compound  symmetry  system  method  remark  result  observed
tetragonal PdRhLaP2  P4/nmm  (100)-oriented surface, 4.2 Å film  r²SCAN+SOC  -  calculated Eg 0.00 eV  -
Cr2CoC  Pnma  (100) surface, 7.7 Å film  r²SCAN  doubtful: it includes the strain energy of another functional's geometry  surface energy σ 2.94 J/m^2  -
tetragonal Ni2LaGeSb  P4/nmm  (110)-oriented surface, 6.4 Å film  r²SCAN  -  surface energy σ 1.26 J/m^2  -
monoclinic AlNi5Pt6  C2/m  (100)-oriented surface, 12.9 Å film  PBEsol  -  net magnetization 0.35 μB per atom  -
tetragonal In2Cu2NiPdZr2  P-4m2  Li_Cu (site 2 of 2), 1 in 8  r²SCAN  -  electronic DOS in a window of about ±0.4 eV centered on the Fermi energy 0.396 states/eV per atom  -
WMo3S2Te6  Cm  neutral Te vacancy (site 1 of 6), 24-atom cell  r²SCAN+rVV10  doubtful  cell spin magnetic moment 0.222 μB; maximum local spin moment 0.156 μB  -
monoclinic Y4SiSeS2  P2/m  Zr_Y (next to 3 S, 1 Se and 2 Si), 1 in 16  PBEsol  -  electronic DOS in a window of about ±0.4 eV centered on the Fermi energy 0.346 states/eV per atom  -
monoclinic Mg2BN2Br  C2/c  -  HSE06  -  unit-cell parameter a 9.135 Å; lattice parameter b 6.600 Å; unit-cell edge length c 6.512 Å; density ρ 2.996 g/cc; mean nearest-neighbor separation 1.809 Å; conventional unit cell angle β 109.1 deg  a = 9.151, b = 6.621, c = 6.476 Å (powder diffraction, on the paper's own axes); Mg2BN2Br (monoclinic): density = 3.004 g/cm³ (powder, X-ray density)
Pd2YSi2  -  thin film exposing the (100) face, about 8 Å thick, with Ni for the outermost Pd  PBEsol  -  mean nearest-neighbor separation 2.426 Å; height difference Δz between the highest and lowest atoms 6.232 Å; separation between a replacement atom and the closest atom in the rest of the thin film 2.249 Å  -
monoclinic ZrHf4C2N3  C2/m  (100)-oriented surface, 18.6 Å film  r²SCAN  -  surface energy σ 2.90 J/m^2  -
Cs6KNaS4  I-42m  -  HSE06  -  calculated Eg 2.69 eV  -
RhHfSi  -  thin film exposing the (100) face, about 13 Å thick, with Ti for the outermost Hf  HSE06  -  electron work function 3.15 eV  -
ScRhTe  F-43m  -  HISS  -  calculated widest band gap in the vicinity of the Fermi level 1.204 eV; calculated E_gap (HOMO-LUMO) 1.204 eV  -
tetragonal ScY2Ge2  P4/mbm  (100)-oriented surface, 14.5 Å film  LDA  doubtful: it includes the strain energy of another functional's geometry  surface energy σ 1.68 J/m^2  -
orthorhombic CdBeSe2  Pmc21  (010)-oriented surface, 13.9 Å film  r²SCAN  -  surface energy σ 0.44 J/m^2  -
monoclinic MoCr4V4  Cm  -  SevenNet-l3i5 (machine-learned potential)  -  G_Hill 51.14 GPa; aggregate Young's modulus Y (VRH) 142.9 GPa; maximum zone-centre vibrational frequency of the computational cell 292.4 cm⁻¹; mixing energy relative to V4Mo5 and V4Cr5 in the C2/m structure 8.438 meV per atom; Poisson's ratio νH in the Hill approximation 0.397; polycrystalline longitudinal elastic wave velocity vl 6.380 km s⁻¹  -